DFT results

With PET-MAD-S 1.6 (machine-learned potential), we obtain for NbBi in I4_1md ((001) in-plane biaxial strain of +1.6%, no out-of-plane cell relaxation) (remark: without LO-TO splitting) a highest phonon wavenumber at q = 0 (without LO–TO splitting) of 209 1/cm.

Calculations on ordered Mg0.25Cd0.5Zn0.25O in Pm with RPBE (remark: without LO-TO splitting) yield a highest phonon wavenumber at q = 0 (without LO–TO splitting) of 503 1/cm.

With PET-OMat-S (machine-learned potential), we obtain for Cd3SSeTe in P3m1 (remark: without LO-TO splitting) a highest phonon wavenumber at q = 0 (without LO–TO splitting) of 253 1/cm.

Calculations on ordered Sn0.125Si0.875C in P3m1 with r²SCAN (remark: without LO-TO splitting) yield a highest phonon wavenumber at q = 0 (without LO–TO splitting) of 961 1/cm.

With WC, we obtain for CsKHfF6 in P3m1 (remark: without LO-TO splitting) a highest phonon wavenumber at q = 0 (without LO–TO splitting) of 590 1/cm.

Calculations on Mg2ZrGeO6 in R3 with MACE-MPA-0 (machine-learned potential) (remark: without LO-TO splitting) yield a highest phonon wavenumber at q = 0 (without LO–TO splitting) of 653 1/cm.

Calculations on scandium tantalate (ScTaO4) in P-4m2 with SevenNet-l3i5 (machine-learned potential) (remark: without LO-TO splitting) yield a highest phonon wavenumber at q = 0 (without LO–TO splitting) of 672 1/cm.

With MACE-MPA-0 (machine-learned potential), we obtain for BaMgOS in R3m (remark: without LO-TO splitting) a highest phonon wavenumber at q = 0 (without LO–TO splitting) of 333 1/cm.

Calculations on Zr2Nb3CN4 in Immm with PET-OMAD-S (machine-learned potential) (remark: without LO-TO splitting) yield a highest phonon wavenumber at q = 0 (without LO–TO splitting) of 646 1/cm.

With SevenNet-0 (machine-learned potential), we obtain for Co3In2 in P-3m1 (remark: not the ground state; without LO-TO splitting) a highest phonon wavenumber at q = 0 (without LO–TO splitting) of 209 1/cm.

With PET-OMat-S (machine-learned potential), we obtain for PtCuGa in F-43m (remark: without LO-TO splitting) a highest phonon wavenumber at q = 0 (without LO–TO splitting) of 220 1/cm.

In the lab, Sn (alpha-Sn, diamond structure, Fd-3m) shows a highest zone-centre phonon of 197 cm⁻¹ (film, Raman spectroscopy). Calculations on gray tin (tin) with GFN1-xTB (tight binding) (remark: without LO-TO splitting) yield a highest phonon wavenumber at q = 0 (without LO–TO splitting) of 220 1/cm.